Simulation summary

## MoWS3Te (space group Cm, no. 8), 2D sheet, 2-layer-thick film
PET-MAD-S 1.6+D3(BJ) (machine-learned potential) results
cleavage energy: 0.53 J m⁻²

## clinopyroxene MnGeO3
r²SCAN results
remark: not the ground state
maximum site-projected spin moment: 4.376 μ_B
measured: ordered moment = 4.29 μB (for Mn, 4 K, neutron powder diffraction)

## BaZnGe, (11-20) film, about 9 Å thick, with Ca for the outermost Ba
optB88-vdW results
electron affinity: 3.56 eV

## InSbSe, Te_Sb defect (site 2 of 2) in a sheet, sublattice concentration 1/12
HSE results
remark: doubtful
vacuum work function: 3.75 eV

## YSi2TaO8 (space group I-4m2, no. 119)
r²SCAN results
direction-averaged hole mass m_h (harmonic mean): 2.464 m_0

## Pt4Fe (110) surface (space group I4/m, no. 87), slab thickness = 4.3 Å
r²SCAN results
net spin moment: 1.05 Bohr magnetons per atom

## Co8Ti3LiSi4 (space group Pm-3m, no. 221)
r²SCAN results
remark: doubtful: it includes the strain energy of another functional's geometry
mixing enthalpy with respect to Fm-3m TiCo2Si and Fm-3m LiCo2Si: 7.658 meV per atom

## Pd4P (110) surface (space group I41/a, no. 88), slab thickness = 7.2 Å
GGA-PBEsol results
surface energy per unit area: 1.54 J m⁻²

## Zn4Sr2Ba (space group Immm, no. 71)
PET-OMat-S (machine-learned potential) results
lowest zone-center optical phonon frequency (negative if imaginary): 55.61 1/cm

## HfMnAs2O8 (space group I-4m2, no. 119), Cl_O defect (2-fold site), sublattice concentration 1/24
mBEEF results
remark: not the ground state
M_tot per cell: 14 μ_B
maximum site-projected spin moment: 4.615 μ_B

## Hf2TiN2O3 (space group Amm2), neutral Hf vacancy (site 1 of 3), 48-atom cell
HSE results
remark: doubtful: two programs disagree under PBEsol
calculated max. energy gap near E_F: 1.990 eV
M_tot per cell: 4 μ_B
maximum site-projected spin moment: 1.506 μ_B

## AgAuCa6 (100) surface (space group I4/mmm, no. 139), slab thickness = 7.8 Å
PET-OMAD-S (machine-learned potential) results
surface energy per unit area: 0.49 J m⁻²

## Zn2YBaGe2 (11-20) surface (space group P-3m1, no. 164), slab thickness = 4.2 Å
PET-OMat-S (machine-learned potential) results
surface energy per unit area: 0.80 J m⁻²

## BiInPt5 (space group P4/mmm, no. 123), neutral Pt_Bi defect, calculated in a cell of 28 atoms
r²SCAN results
mean outward NN displacement Δr around the defect: -0.063 Å
largest displacement magnitude among host-lattice atoms: 0.063 Å

## TaNb2WS8 (space group P-6m2), neutral Ta vacancy, 48-atom cell
r2SCAN+D3(BJ) results
density of states within about 0.4 eV of the Fermi energy: 0.493 states/eV per atom

## Sr2ZnNBi (space group P21/m), (010) surface, 4.2 Å film
HISS results
remark: doubtful: it includes the strain energy of another functional's geometry
surface energy per unit area: 0.60 J m⁻²